With GGA-PBEsol, we obtain for In3Sc5 (Cmmm, #65) a min. optical phonon freq. at Γ (imag. as negative) of 26.66 1/cm.
With r2SCANh, we obtain for AgCoRhF6 (P312) a net magnetization of 0.33 μ_B/atom.
With BEEF-vdW, we obtain for Ni8Co4Fe (C2/m, #12) (at 6 GPa) a calculated band gap of 0.00 eV.
Calculations on GaPdNiY2 (Imm2, #44) with r²SCAN yield a mean atomic volume of 19.6 Å^3/atom.
With DFT-LDA, we obtain for LiLaPt2Al2 (P-3m1) (remark: doubtful: it includes the strain energy of another functional's geometry) an E_form of -0.93 eV per atom.
With r²SCAN, we obtain for InZr4Li (Cmmm, #65) a density of states N(E) averaged over approximately EF ± 0.2 eV of 0.868 states/eV per atom.
Calculations on AlCuOSe (P4/nmm, #129) (at 2 GPa) with r2SCAN+rVV10 yield a unit-cell edge length a of 3.494 Å, a unit-cell edge length c of 8.646 Å, a density of 5.835 g/cm^3, a nearest-neighbor distance averaged over all atoms of 2.199 Å, a minimum distance from Al to its nearest neighbors of 1.923 Å and a maximum first-shell Al–neighbour separation r_max of 1.923 Å.
Calculations on PtAg5 (C2/m) with SevenNet-0 (machine-learned potential) yield a min. optical phonon freq. at Γ (imag. as negative) of 53.55 1/cm.
Calculations on montroydite (HgO) (Pnma) (-1.6% biaxial strain in the (010) plane) with ωB97X yield a calculated minimum vertical band gap of 7.932 eV.
With GGA-PBEsol, we obtain for Ti2N2S (Cmc21) (+2% uniaxial strain along [001], other dimensions held) a low-frequency dielectric constant of 14.9.
Calculations on GaInMn2La6S14 (P3, #143) (non-spin-polarized) with GGA-PBEsol (remark: doubtful: two programs disagree under PBEsol) yield a ΔE vs. FM start of 414.3 meV per Mn atom.
Calculations on MnFeNi4Ga2 (P4/mmm) with MACE-MPA-0 (machine-learned potential) yield a GH of 70.52 GPa, a polycrystalline Young's modulus (Hill) of 184.4 GPa, a C11 of 208.0 GPa, a C12 of 103.5 GPa, a C13 of 151.7 GPa and a C33 of 243.9 GPa.
Calculations on SrSiVBiO8 (P3, #143) with r²SCAN yield a calculated band gap of 1.98 eV.
With GGA-PBEsol, we obtain for Rh3RbO6 (C2/m, #12) a density of 5.179 g/cm^3, a nearest-neighbor distance averaged over all atoms of 2.090 Å, a unit-cell edge length a of 5.298 Å, a unit cell dimension b of 9.173 Å, a unit-cell edge length c of 6.698 Å and a conventional-cell β of 105.1 °.
Calculations on Hf4O (Pm-3m, #221) with SCAN+rVV10 yield a mean atomic volume of 17.5 Å^3/atom.
Calculations on Mn4YBaP4 (P4/mmm, #123) (at 1.5 GPa) with DFT-LDA (remark: doubtful) yield a mean atomic volume of 15.3 Å^3/atom.
Experimentally, NaSbF6 (Fm-3m) has a volume of 17.13 Å³/atom (diffraction). Calculations on NaSbF6 (Fm-3m) with r2SCAN+SOC yield a mean atomic volume of 17.6 Å^3/atom.
With GGA-PBEsol, we obtain for MgZn7Se7Te (P3m1, #156) a direction-averaged hole mass mh (harmonic mean) of 0.291 m0.
With HSE, we obtain for Sn3Cu8 (C2/m, #12) (using the Ag8Sn3 cell parameters) a calculated band gap of 0.00 eV.
With GGA-PBEsol, we obtain for IrCo3Au4Te8 (R-3m, #166) a min. optical phonon freq. at Γ (imag. as negative) of -38.36 1/cm.
Calculations on SeO2 (Pmc21, #26) ((100) in-plane biaxial strain of +0.75%) with rev-vdW-DF2 (remark: doubtful: it relaxed to a cell whose proportions differ from the given one's by over 8%) yield a median of the energy distribution of optical transitions of 6.245 eV, an energy difference ΔE with respect to the unstrained lattice of 0.003 meV/atom and a mean biaxial stress (tension positive) of 0.380 GPa.
With r²SCAN, we obtain for PtCo4Fe (P6/mmm, #191) (sheared by +3% between the [0001] and [11-20] axes) a net magnetization of 1.80 μ_B/atom.
With rev-vdW-DF2, we obtain for CrAs2Se6 (R3, #146) ((0001) in-plane biaxial strain of +2.4%) a strain perpendicular to the (0001) plane of -0.985 %.
Calculations on Sc4BiTeSeS (P2/m) with r²SCAN yield an average distance from the Bi site to its 6 nearest neighbors of 2.926 Å.